With r2SCAN, we obtain for SbO2 (space group I41/amd, no. 141) a mass per unit volume of 5.557 g/cc, a mean nearest-neighbor separation of 2.128 Å, a unit cell dimension a of 4.104 Å, a unit-cell parameter c of 10.91 Å and a min. NN distance for Sb of 2.128 Å. Experiment gives SbO2 (cervantite, Pna21) a density of 6.641 g/cm³ (calculated from X-ray cell). Calculations on KNbO3 (space group Pm-3m, no. 221) (ε_biax = +1% in the (001) plane) with PBEsol yield a mass per unit volume of 4.642 g/cc, a mean nearest-neighbor separation of 2.165 Å, a shortest Nb–X distance (X in the first shell) of 1.986 Å, a longest Nb–neighbour distance in the first coordination sphere of 2.013 Å and a strain perpendicular to the (001) plane of -0.351 %. Experiment gives unstrained KNbO3 (cubic perovskite, Pm-3m) a density of 4.634 g/cm³ (calculated from crystal structure). With PBE, we obtain for K2TaNbS6 (space group Pmm2, no. 25) a mass per unit volume of 3.539 g/cc, a mean nearest-neighbor separation of 2.525 Å, a unit cell dimension a of 4.715 Å, a b-axis lattice constant of 9.444 Å, a unit-cell parameter c of 5.737 Å and a mean first-shell distance at the S site of 2.384 Å. With PBE, we obtain for InAu3O2 (space group Pmma, no. 51) a mass per unit volume of 10.14 g/cc, a mean nearest-neighbor separation of 2.115 Å, a unit cell dimension a of 7.673 Å, a b-axis lattice constant of 6.228 Å, a unit-cell parameter c of 5.057 Å and an Au-site bond length averaged over the 2 nearest neighbours of 2.069 Å. Calculations on In3Al5P8 (space group P3m1) with r2SCAN yield a mass per unit volume of 3.377 g/cc, a mean nearest-neighbor separation of 2.407 Å, a unit cell dimension a of 3.971 Å, a unit-cell parameter c of 26.19 Å and a P-site bond length averaged over the 4 nearest neighbours of 2.441 Å. Calculations on SrMg2SnH8 (space group P-3m1, no. 164) with PBE yield a mass per unit volume of 2.199 g/cc, a mean nearest-neighbor separation of 1.918 Å, a unit cell dimension a of 5.604 Å, a unit-cell parameter c of 7.301 Å and a Sn-site bond length averaged over the 6 nearest neighbours of 2.362 Å. With PBE, we obtain for cubic AlP (ε_biax = -3% in the (110) plane) a mass per unit volume of 2.402 g/cc, a mean nearest-neighbor separation of 2.339 Å, a shortest Al–X distance (X in the first shell) of 2.339 Å, a longest Al–neighbour distance in the first coordination sphere of 2.369 Å and a strain perpendicular to the (110) plane of 2.073 %. As measured, unstrained AlP (cubic, F-43m) has a density of 2.4 g/cm³ (300 K). With PBE, we obtain for 2H-CuAlO2 (space group P63/mmc) a mass per unit volume of 4.957 g/cc, a mean nearest-neighbor separation of 1.895 Å, a unit cell dimension a of 2.882 Å, a unit-cell parameter c of 11.41 Å and a min. NN distance for Cu of 1.884 Å. Measurements on it find a = 2.863, c = 11.314 Å. Measurements on CuAlO2 (rhombohedral, R-3m) find a density of 5.104 g/cm³ (X-ray). With PBE, we obtain for Sr2VPtO6 (space group P4/mmm, no. 123) a mass per unit volume of 6.894 g/cc, a mean nearest-neighbor separation of 2.105 Å, a unit cell dimension a of 4.049 Å, a unit-cell parameter c of 7.600 Å and a V-site bond length averaged over the 6 nearest neighbours of 1.954 Å. Calculations on Al2Sn2O7 (space group C2/m, no. 12) with r2SCAN yield a mass per unit volume of 4.757 g/cc, a mean nearest-neighbor separation of 1.809 Å, a b-axis lattice constant of 8.016 Å, a unit-cell parameter c of 5.358 Å, a β angle of the conventional unit cell of 112.5 degrees and a Sn-site bond length averaged over the 7 nearest neighbours of 2.349 Å. With PBEsol, we obtain for PtAg3 (space group Pm-3m, no. 221) (ε_biax = +2.25% in the (001) plane) a mass per unit volume of 13.26 g/cc, a mean nearest-neighbor separation of 2.818 Å, a shortest Ag–X distance (X in the first shell) of 2.818 Å, a longest Ag–neighbour distance in the first coordination sphere of 2.898 Å and a strain perpendicular to the (001) plane of -3.460 %. Calculations on SnMgSeTe (space group P3m1, no. 156) with r2SCAN yield a mass per unit volume of 4.290 g/cc, a mean nearest-neighbor separation of 2.731 Å, a unit cell dimension a of 4.898 Å, a unit-cell parameter c of 6.514 Å and a Sn-site bond length averaged over the 4 nearest neighbours of 2.891 Å.